Calculated properties

monoclinic Ir2Ga (space group P2/m), Co-on-Ir substitution (next to 6 Ga and 7 Ir), site fraction 1/16 | r²SCAN+rVV10 | electronic DOS in a window of about ±0.4 eV centered on the Fermi energy 0.548 states/eV per atom
tetragonal DyRh2Si2 (space group I4/mmm), Zr-on-Dy substitution, site fraction 1/5 | DFT-HSE06 | electronic DOS in a window of about ±0.4 eV centered on the Fermi energy 0.289 states/eV per atom | spin polarization ratio near the Fermi energy 0.89 % | total magnetic moment per cell 20.29 μ_B | highest spin magnetic moment among all atomic sites 5.055 μ_B
monoclinic CdHgZn3S5 (space group Pm) | DFT (LDA) (remark: doubtful: it includes the strain energy of another functional's geometry) | ΔEf -0.70 eV atom⁻¹
rhombohedral AsP3 (space group R3m), neutral vacant As site, in the arsenic-rich limit, using a cell of 64 atoms | optB86b-vdW (remark: doubtful: it includes the strain energy of another functional's geometry) | formation enthalpy 1.89 eV
tetragonal SrCuNiP2(100) slab (space group I-4m2), 8.0 Å thick | DFT-r2SCAN | surface energy σ 1.07 J m-2
wurtzite InSb | DFT-HSE06 | computed widest DOS gap near the Fermi level EF 0.349 eV | computed energy of the lowest unoccupied state relative to the highest occupied state 0.349 eV [expt.: InSb (zincblende, F-43m): band gap = 0.18 eV (298 K)]
trigonal Na3Ba3SbBi2 (space group P31m) | r²SCAN+rVV10 | computed widest DOS gap near the Fermi level EF 1.044 eV | computed energy of the lowest unoccupied state relative to the highest occupied state 1.044 eV
Ga2AlN3 (space group P-4m2), neutral H interstitial, 48-atom cell, from the pure elements | PET-OMat-S (machine-learned potential) | formation enthalpy 1.47 eV
α-UO3 (space group P-3m1) | DFT-PBEsol | ΔEf -2.99 eV atom⁻¹ [expt.: UO3 (hexagonal): formation enthalpy = -291.6 kcal/mol]
orthorhombic CaV2O5 (space group Pmmn), S-on-O substitution (next to 1 V), site fraction 1/20 | vdW-DF-cx (remark: not the ground state; doubtful: it includes the strain energy of another functional's geometry) | substitutional energy 3.09 eV
tetragonal Cu2CdGeSe4, Pb-on-Cd substitution, site fraction 1/4 | B1WC | computed widest DOS gap near the Fermi level EF 0.398 eV | computed energy of the lowest unoccupied state relative to the highest occupied state 0.398 eV [expt.: undoped Cu2CdGeSe4 (tetragonal stannite, I-42m): band gap = 1.2 eV (single crystal, 300 K, optical absorption)]
triclinic TaTe4I (space group P-1), two-dimensional structure, 1L | rVV10 | electron affinity (EA) 4.66 eV
HfNi8 (space group I4/mmm), (100) surface, 7.6 Å film | DFT-PBEsol | surface energy σ 2.75 J m-2
Nb5Si3 (space group I4/mcm), Sc substituting for Nb (site 3 of 3), 10% Sc | DFT-r2SCAN | lattice parameter a 6.607 Å | c 11.97 Å | doped-site bond distance d_avg, averaged over the 11 nearest neighbours 2.927 Å | volume change per atom 1.429 %
L21 TiCu2Al(110) slab, 4.2 Å thick | r²SCAN+D3(BJ) | electronic DOS in a window of about ±0.2 eV centered on the Fermi energy 0.881 states/eV per atom
tetragonal CuGa2AsTe2(100) slab (space group I-4m2), 10.4 Å thick | DFT-r2SCAN | electron affinity (EA) 4.05 eV
orthorhombic NbWMo2(100) slab (space group Immm), 6.3 Å thick | PET-OMAD-S (machine-learned potential) | surface energy σ 3.56 J m-2
monoclinic Ta2NbWSi8 (space group P2/m), neutral vacant Ta site (site 1 of 2), 24-atom supercell, elemental reference states | DFT-PBEsol | formation enthalpy 4.46 eV
Zr6S3Se8Cl, two-dimensional structure, dopant pair: middle | DFT-HSE06 (remark: doubtful: it includes the strain energy of another functional's geometry) | pair association energy (negative favors association) 0.057 eV
tetragonal Ba2AuSb (space group P4/mmm), Sr-on-Ba substitution, site fraction 1/16 | DFT-r2SCAN | substitutional energy 0.15 eV
hexagonal La10Sn3Sb3 (space group P-62m) | r²SCAN-L | electronic DOS in a window of about ±0.4 eV centered on the Fermi energy 1.036 states/eV per atom
trigonal Sr2CdO3(10-10) slab (space group P-3m1), 6.1 Å thick | DFT-r2SCAN (remark: doubtful: the cells may differ in a second way, such as a distortion that only some of them made, so their differences needn't come from the stated change) | electron affinity (EA) 2.55 eV
trigonal La2YLu3O9 (space group P3m1) | r²SCAN+rVV10 | computed widest DOS gap near the Fermi level EF 4.228 eV | computed energy of the lowest unoccupied state relative to the highest occupied state 4.228 eV
cubic Fe3Ir (space group Fm-3m), Co-on-Fe substitution (next to 8 Fe), site fraction 1/24 | DFT-r2SCAN | substitutional energy -0.30 eV
hexagonal YSeF(10-10) slab (space group P63/mmc), 7.0 Å thick | vdW-DF-cx | electron affinity (EA) 3.95 eV
LaZnSi (space group I41md), neutral Si vacancy, 30-atom cell | DFT-PBEsol | electronic DOS in a window of about ±0.4 eV centered on the Fermi energy 0.670 states/eV per atom
ZrTiNi2Ge2 (space group R3m), (11-20) surface, 8.1 Å film | DFT-HSE06 | ionization potential (IP) 4.00 eV
tetragonal Ga4NPAs2(100) slab (space group I-42m), 10.6 Å thick | HISS | computed Eg^dir 1.011 eV
orthorhombic CaLa5Au6 (space group Immm) | MACE-MPA-0 (machine-learned potential) (remark: without LO-TO splitting) | ω_max(Γ) 138 1/cm
tetragonal AgZn2InTe4 (space group I-42m), Cu-on-Zn substitution, site fraction 1/8 | DFT-PBEsol | substitutional energy 0.90 eV
Sc3Ru2IrAl3 (space group P-62m), (10-10) surface, 11.7 Å film | N12 | work function 3.11 eV
hexagonal Ti4InGeC2(11-20) slab (space group P-6m2), 6.2 Å thick | r²SCAN+SOC (remark: doubtful: it includes the strain energy of another functional's geometry) | surface energy σ 2.35 J m-2